Computed values

Within PET-OMat-S (machine-learned potential), Ga2NAs [P-4m2, tetragonal] (using the Ga2NP cell parameters) is found to have a K_0 of 122 GPa.
Within PBE, MnNiAs2 [P-3m1, trigonal] ((0001)-plane biaxial strain: -1.2%) (remark: not the ground state) is found to have a magnetization M of 0.56 Bohr magnetons per atom.
Experimentally, Ge (Fd-3m) has a density of 5.33 g/cm³ (300 K, intrinsic). Within PBEsol, germanium [Cmcm, orthorhombic] is found to have an a-axis lattice constant of 4.011 Å, a b of 11.15 Å, a unit-cell parameter c of 13.20 Å, a crystal density of 4.899 g/cm3, an average nearest-neighbour interatomic distance of 2.443 Å and a d_min(Ge–any atom) of 2.440 Å.
Within LDA, Cr2SbTe [P-6m2] (+1.2% biaxial strain in the (0001) plane) is found to have a N(E) within ~0.2 eV of E_F of 0.647 states/eV per atom, a ⟨v_F⟩ of 3.314 10⁵ m/s, a spin polarization near the Fermi level of 35.95 % and a highest spin magnetic moment among all atomic sites of 3.171 Bohr magnetons.
Within LDA, ZrTa8AlC6 [P-6m2, hexagonal] (remark: doubtful: it includes the strain energy of another functional's geometry) is found to have an E_f of -0.65 eV atom⁻¹.
cubic caesium hexafluoroaluminate [Fm-3m, cubic] (uniaxial strain ε = -1% along [111]) was studied in r2SCAN, where its minimum optical phonon frequency ω_min at the Γ point (imaginary modes negative) equals -38.28 1/cm, its ε_∞ (isotropic average) equals 2.210, its zero-frequency electronic refractive index (directional average) equals 1.487 and its birefringence (n_e − n_o) equals 0.001.
CrMnV2O8 [C2/m, monoclinic] was studied in LDA, where its magnetization M equals 0.57 Bohr magnetons per atom.
Experiment gives WS2 (R3m) an optical gap of 2.07 eV (3R). 3R-tungsten(IV) sulfide [R3m, rhombohedral] was studied in PBE0@PBE, where its computed energy gap equals 2.01 eV.
CaCd2ZnO4 [P3m1, trigonal] was studied in PBE, where its effective mass of electrons equals 0.15 m_e.
Experiment gives In (I4/mmm) a volume of 26.14 Å³/atom (diffraction). Within r2SCAN, indium metal [I41/amd, tetragonal] is found to have a volume per atom of 27.5 Å³ per atom.
Within SevenNet-l3i5 (machine-learned potential), 3C-SiC [F-43m] (+3% uniaxial strain along [110]) is found to have a minimum optical phonon frequency ω_min at the Γ point (imaginary modes negative) of 664.1 1/cm.
Within AM05, GeTaCSn [Pmm2] is found to have a volume per atom of 19.3 Å³ per atom.